Computed values

We ran DFT (r2SCAN) on trigonal Li2CaNH in #156 and found that its net spin moment is 0.00 μB/atom.
We ran r²SCAN+D4 on AgBiS2 in R-3m and found that its volumetric mass density is 7.22 g/cm^3 and its energy relative to the most stable decomposition products is 0 meV per atom. In the lab, AgBiS2 (matildite, P-3m1) shows a density of 6.9 g/cm³ (measured density).
When tetragonal Mg4ScO4N in #139 (temperature: 300, grain: 20) is calculated with Boltzmann equation in r²SCAN, the mean κ_lat at room temperature obtained by solving the phonon Boltzmann equation with r2SCAN force constants is 25.14 W/m-K, the minimum over directions of the lattice thermal conductivity κl at room temperature from r2SCAN Boltzmann transport is 23.46 W/m-K, the κL anisotropy (max/min) at room temperature from the r²SCAN phonon BTE is 1.11, the average relative linewidth ⟨Γ/ω⟩ at room temperature from the r2SCAN phonon Boltzmann equation is 1.1 %, the off-diagonal fraction κOD/κL at room temperature (BTE, r2SCAN) is 3 % and the r2SCAN lattice thermal conductivity at room temperature for a grain size of 20 nm is 9.9 W/m-K.
We ran DFT (r2SCAN) on tetragonal BaZn2Ge2 in #139 and found that its solar absorptance of a flat surface is 47 %, its −ε′/ε″ (532 nm) is 0.00, its reflectivity R(λ = 532 nm) is 51 %, its visible light transmittance of a film 10 nm thick is 20 % and its polarised reflectance contrast ΔR at 532 nm is 6 points.
We ran DFT (r2SCAN) on tetragonal YbCoSi3 in #107 and found that its net spin moment is 0.00 μB/atom.
When tetragonal LaBi2O4Cl in #123 is calculated with r²SCAN+rVV10, the calculated minimum vertical gap between the valence and conduction bands is 2.00 eV. Experimentally, LaBi2O4Cl (P21/c) has a band gap of 2.79 eV (powder, optical absorption edge).
When AcN in Fm-3m is calculated with r²SCAN with spin-orbit coupling, the E_inv (r2SCAN, negative for inverted bands) is -0.24 eV.
We ran G0W0 from r²SCAN on triclinic RbSb(CO3)F2 in #1 and found that its smallest direct energy gap from single-shot GW with r²SCAN orbitals and eigenvalues is 7.32 eV and its minimum direct gap minus fundamental gap from G0W0 on top of r2SCAN is 0.10 eV.
We ran vdW-DF-cx on orthorhombic TlAuO2 in #63 and found that its volumetric mass density is 8.33 g/cm^3 and its energy relative to the most stable decomposition products is 164 meV per atom.
When tetragonal HfMoP in #139 is calculated with r²SCAN, for the best-conducting or the mean polarisation, the lowest plasmon energy ħω_p (highest-conductivity or averaged polarization) is 21.38 eV.
We ran hybrid DFT (HSE06) on monoclinic Cs3Pb2F7 in #7 and found that its calculated band-gap energy is 4.95 eV.
When tetragonal RbCd4Sb3 in #123 is calculated with r²SCAN+rVV10, the net spin moment is 0.00 μB/atom.
When LiCa4B3O9 in Cc is calculated with a learned potential, harmonic, on a structure that the potential relaxed and DFT didn't, the lowest Γ-point optical phonon frequency from a machine-learned potential (negative if imaginary) is 94 1/cm, the MLIP highest zone-center phonon frequency without the non-analytical correction is 1356 1/cm, the phonon ω_min over cell-doubling q (ML potential, < 0 if imaginary) is 52 1/cm, the most negative phonon frequency (MLIP, 0 if no imaginary modes) is 0 1/cm, the MLIP maximum phonon frequency is 1402 1/cm and the MLIP-predicted mean phonon wavenumber is 489 1/cm.
We ran evGW0 from r²SCAN on trigonal BaMgPBr in #156 and found that its minimum vertical QP gap in eigenvalue-only self-consistent GW with fixed W (evGW0) is 3.53 eV.
When orthorhombic Cs2CaSnO4 in #29 is calculated with DFT (r2SCAN), the volume is 22.2 Å³ per atom.
When tetragonal BaRhIrP2 in #119 is calculated with DFT (r2SCAN), the r2SCAN square-wire resistivity ρ (w = 8 nm, T = 300 K) is 46.2 uOhm cm.
We ran DFT (r2SCAN) on tetragonal CuInGeSiAs4 in #82 and found that its volumetric mass density is 5.26 g/cm^3, its energy relative to the most stable decomposition products is 0 meV per atom and its atomization energy per atom is 3.45 eV/atom.
We ran r²SCAN+rVV10 on orthorhombic KCuAl2Te4 in #40 and found that its net spin moment is 0.00 μB/atom.
When trigonal KNa2Nb3O9 in #158 is calculated with DD-r²SCANH with spin-orbit coupling, the smallest vertical gap relative to the band gap Eg, both from DD-r2SCANH is 0.00 eV.
When hexagonal PdTl in #191 is calculated with DFT (r2SCAN), the lowest intraband plasma frequency over all polarization directions is 3.33 eV, the plasma frequency maximized over polarization directions is 7.67 eV, the r.m.s. velocity on the Fermi surface is 6.82 10⁵ m/s, the ρλ is 14.2 10⁻¹⁶ Ω m², the best-axis ρλ product is 7.1 10⁻¹⁶ Ω m² and the product of bulk resistivity and mean free path along the least favourable axis is 28.8 10⁻¹⁶ Ω m².
When rhombohedral Y2SiTe in #166 is calculated with r²SCAN+rVV10, the volumetric mass density is 5.08 g/cm^3, the energy relative to the most stable decomposition products is 17 meV per atom, the atomization energy per atom is 5.31 eV/atom and the D(EF) is 0.12 per eV per atom.
We ran DFT (r2SCAN) on orthorhombic La2Rh3 in #64 and found that its volumetric mass density is 9.16 g/cm^3, its energy relative to the most stable decomposition products is 79 meV per atom, its atomization energy per atom is 5.52 eV/atom and its D(EF) is 0.90 per eV per atom.
We ran DFT (r2SCAN) on orthorhombic MgTi3N4 in #65 and found that its resistivity ρ at 300 K is 29.4 uOhm cm.
When tetragonal PdPtCd2 in #123 is calculated with DFT (PBEsol), the resistivity ρ at 300 K is 3.4 uOhm cm.
When monoclinic Rb2SnS2 in #6 is calculated with hybrid DFT (HSE06), the calculated minimum vertical gap between the valence and conduction bands is 2.59 eV.
When monoclinic Si2B3ON5 in #8 is calculated with DFT (r2SCAN), the ion-clamped dielectric constant (r²SCAN) is 3.11.
We ran DFT (r2SCAN) on hexagonal CaPdPb in #189 and found that its solar absorptance of a flat surface is 43 %, its −ε′/ε″ (633 nm) is 0.00, its reflectivity R(λ = 633 nm) is 54 %, its visible light transmittance of a film 10 nm thick is 24 %, its polarised reflectance contrast ΔR at 633 nm is 12 points and its principal plasma energy ratio ħω_p,mid/ħω_p,max is 0.78.
We ran DFT (PBEsol) on hexagonal BaMo2N4 in #182 and found that its volumetric mass density is 5.24 g/cm^3 and its D(EF) is 0.27 per eV per atom.
We ran DFT (r2SCAN) on tetragonal KI3O8 in #113 and found that its ΔEf is -0.47 eV/atom.
We ran hybrid DFT (HSE06) on hexagonal NaSnAs in #186 and found that its calculated band-gap energy is 0.91 eV. Measurements on it find a band gap of 0.65 eV (powder, diffuse reflectance).
We ran r²SCAN, from the optical spectrum on tetragonal AcTeS in #139 and found that its intraband plasma frequency is 5.29 eV.
When rhombohedral CsAu2Zn in #166 is calculated with r²SCAN+rVV10, the volumetric mass density is 8.56 g/cm^3, the energy relative to the most stable decomposition products is 68 meV per atom, the atomization energy per atom is 2.77 eV/atom and the D(EF) is 0.25 per eV per atom.